formula; space group; system; method; remark; result; experiment
Al3 Ga1 In2 Se6 Te3; -; nanosheet; PBEsol; -; "mean nearest-neighbour distance 2.529 Å; z_max − z_min of the atomic positions 6.521 Å; cell parameter a 6.810 Å; mean Al-site bond distance (CN = 6) 2.755 Å"; -
Al2Cu intermetallic; P-3m1, no. 164; biaxial ε_∥ = +1%, (0001) plane; PET-OMat-S (machine-learned potential); -; V/N 15 Å^3/atom; unstrained Al2Cu (I4/mcm): volume = 14.96 Å³/atom (diffraction)
In2Ga3Al3N8; Pm; -1% biaxial strain in the (100) plane; LDA; -; m_e* 0.20 m_0; -
BaFe2ZrO6 (barium iron zirconium oxide); R3, no. 146; -; PET-OMat-S (machine-learned potential); -; incompressibility 121 GPa; -
Hf1 O4 Si1; Pmc2_1, no. 26; -; PBE; -; ΔE_f -3.1 eV/atom; Hf1 O4 Si1 (I41/amd): formation enthalpy = -2050 kJ/mol, or -3.542 eV/atom (powder, 298 K, drop solution calorimetry)
NiZnTi2O6 (nickel zinc titanium oxide); R3, no. 146; -3% strain applied along the [1-100] axis; PBEsol; doubtful; orientationally averaged effective hole mass (harmonic average) 2.200 m_0; -
cubic SrTiO3; Pm-3m, no. 221; -; PBEsol; -; computed band-gap energy 1.9 eV; band gap = 3.2 eV (cubic perovskite)
Ruddlesden-Popper Sr2HfO4; I4/mmm; -0.8% biaxial strain in the (100) plane; HSE06@PBE; -; computed lowest direct band-gap energy E_dir 5.607 eV; -
Ge1 N8 Si4 Sn1; Pm, no. 6; biaxial ε_∥ = +1%, (001) plane; PBE; -; "strain energy per atom 2.419 meV atom⁻¹; half-trace of the in-plane stress tensor (compression negative) 3.323 GPa"; -
ZrV3O8 (zirconium vanadium oxide); P-4m2, no. 115; -; PET-OMat-S (machine-learned potential); -; V/N 12 Å^3/atom; -
HgZnSe2 (mercury zinc selenide); P3m1, no. 156; -; PBEsol; -; lowest optical phonon frequency at Γ (imaginary shown as negative) 27.76 cm^-1; -
In3AlO6; R3; -; PBE; doubtful; orientationally averaged effective hole mass (harmonic average) 2.951 m_0; -
Mo4 S1 Se1 Te6; P3m1, no. 156; +1.5% strain applied along the [11-20] axis; rev-vdW-DF2; -; "strain energy per atom 1.896 meV atom⁻¹; tension-positive uniaxial stress 1.776 GPa"; -
Ge1 Sn7; P-43m, no. 215; -0.8% strain applied along the [110] axis; PET-OMat-S (machine-learned potential); -; "strain energy per atom 0.449 meV atom⁻¹; tension-positive uniaxial stress -0.480 GPa"; -
FeCoNi intermetallic; Imm2, no. 44; +0.5% strain applied along the [010] axis; EAM (force field); -; V/N 11 Å^3/atom; -
MoWS4 (molybdenum tungsten sulfide); -; nanosheet, in-plane uniaxial ε = +3%, ⊥ shortest lattice translation; GFN1-xTB (tight binding); -; computed band-gap energy 1.4 eV; -
C1 N5 Zr6; P2/m, no. 10; under uniaxial strain of +3.6% in the [100] direction, other dimensions fixed; r2SCAN; -; "DOS within ~0.4 eV of E_F 0.303 states/eV per atom; strain energy per atom 21.13 meV atom⁻¹; tension-positive uniaxial stress 15.01 GPa"; -
B8 FeO; P63/mmc; +4.5% uniaxial strain along [11-20]; LDA; -; magnetic moment per atom 0.0 μB/atom; -
ScAuC (scandium gold carbide); P6_3mc, no. 186; -; PET-MAD-S 1.6 (machine-learned potential); -; V/N 15 Å^3/atom; -
Sc3InAl2N6 (scandium indium aluminum nitride); Cm, no. 8; -; PBEsol; -; "modulus of rigidity (Hill average) 141.6 GPa; Young's modulus (Voigt–Reuss–Hill average) 348.6 GPa; VRH Poisson's ratio 0.232; polycrystalline longitudinal sound velocity 8.888 km/s; isotropic aggregate V_S 5.254 km/s"; -
monoclinic HfO2; P2_1/c, no. 14; +2% biaxial (001) strain at constant perpendicular cell length; PW91; -; m_e* 1.50 m_0; -
Ge1 O6 Si2; C222, no. 21; +3% biaxial (010) strain at constant perpendicular cell length; SevenNet-l3i5 (machine-learned potential); -; "strain energy per atom 22.50 meV atom⁻¹; half-trace of the in-plane stress tensor (compression negative) 7.729 GPa"; -
VS2 (vanadium sulfide); Pnnm, no. 58; -; PBE; -; "mass density 3.645 g/cc; mean nearest-neighbour distance 2.299 Å; cell parameter a 5.721 Å; b-axis length 5.744 Å; c 3.190 Å; mean S-site bond distance (CN = 3) 2.332 Å"; -
Pt2 Se1 Te1; -; nanosheet; LDA; -; "mean nearest-neighbour distance 2.502 Å; z_max − z_min of the atomic positions 3.914 Å; cell parameter a 3.804 Å; mean Se-site bond distance (CN = 3) 2.431 Å"; -
As1 Cu1 Te2; P-4m2, no. 115; -; PBEsol; -; ΔE_f 0.1 eV/atom; -
Ge3 N8 Si3; P31c, no. 159; -; PET-OMAD-S (machine-learned potential); -; ΔE_f -0.7 eV/atom; -
InSc2AlS6; R3; -; MACE-MPA-0 (machine-learned potential); -; lowest optical phonon frequency at Γ (imaginary shown as negative) 86.50 cm^-1; -
Heusler LiPd2Ge; -; -; LDA; -; V/N 13 Å^3/atom; -
Hf3 N4 O6 Zr3; Cm, no. 8; -; PBEsol; -; V/N 14 Å^3/atom; -
InAlN2; P3m1; -; PBEsol; -; lowest optical phonon frequency at Γ (imaginary shown as negative) 142.9 cm^-1; -
Ca2MnVO6 (calcium manganese vanadium oxide); P4/mmm, no. 123; -; SevenNet-0 (machine-learned potential); -; "modulus of rigidity (Hill average) 62.64 GPa; Young's modulus (Voigt–Reuss–Hill average) 162.5 GPa; elastic constant C11 221.7 GPa; elastic constant C12 98.75 GPa; elastic constant C13 96.06 GPa; elastic constant C33 180.9 GPa"; -
Ga3 In3 S1 Se2 Te3; -; nanosheet; PBEsol; -; computed lowest direct band-gap energy E_dir 0.279 eV; -